First-principles data

- stannite Cu<sub>2</sub>ZnGeTe<sub>4</sub>: PBE+D3(BJ) (remark: doubtful) electronic density of states near the Fermi level (within about 0.2 eV) 0.105 states/eV per atom
- cubic lead(II) titanate, started as Pmmm: PBEsol formation energy per atom -2.38 eV/atom; vs measured: PbTiO3 (tetragonal, P4mm): formation enthalpy -1145.2 kJ/mol, or -2.3738 eV/atom (298 K)
- MoCo (space group R-3m): PBE (remark: not the ground state) electronic density of states near the Fermi level (within about 0.2 eV) 1.245 states/eV per atom, Fermi velocity averaged over the Fermi surface 4.159 10⁵ m/s, near-E<sub>F</sub> spin polarization -8.33 %, largest atomic spin magnetic moment 0.641 μ_B, polarization-averaged intraband plasma energy 7.325 eV, unscreened plasma energy in the basal plane 7.727 eV
- AlGa3N4 (space group P3m1): GFN1-xTB (tight binding) minimum optical phonon frequency ω<sub>min</sub> at the Γ point (imaginary modes negative) 72.40 cm^-1
- PbZn<sub>5</sub>S<sub>3</sub>Se<sub>3</sub> (space group Cm): PBEsol direction-averaged hole mass m<sub>h</sub> (harmonic mean) 0.640 mₑ
- silicon(IV) oxide (space group C2/c), +0.8% biaxial strain in the (010) plane: AM05 (remark: doubtful) direction-averaged hole mass m<sub>h</sub> (harmonic mean) 2.012 mₑ
- SiGe (space group P6<sub>3</sub>/mmc): PBEsol (remark: doubtful: it includes the strain energy of another functional's geometry) relative energy vs. the P21 polymorph 264.5 meV per atom
- lithium iodide (space group Fm-3m), at 4 GPa: PBEsol average high-frequency dielectric constant 4.766, n<sub>avg</sub> (long-wavelength limit, mean over directions) 2.183, refractive index difference n<sub>e</sub> − n<sub>o</sub> 0.000; vs measured: LiI (Fm-3m) at ambient pressure: electronic permittivity 3.8, refractive index 1.96 (298 K, Eu-activated)
- hexagonal close-packed titanium, +1.5% uniaxial strain along [1-100]: WC (remark: doubtful) Fermi velocity averaged over the Fermi surface 2.497 10⁵ m/s
- Heusler Co2MnGa (space group Fm-3m): r²SCAN θ<sub>D</sub>^el 499.2 K; vs measured: Debye temperature 360 K (L21 full Heusler, single crystal, calorimetric, specific heat)
- CdSnSi2O6 (space group C2/c), -2.4% biaxial strain in the (001) plane: PBEsol m<sub>e</sub>* 0.68 mₑ
- HgCdSTe (space group P3m1), +1.5% uniaxial strain along [11-20], other dimensions held: PBEsol energy difference ΔE with respect to the unstrained lattice 1.166 meV per atom, axial stress under uniaxial loading (tensile positive) 0.988 GPa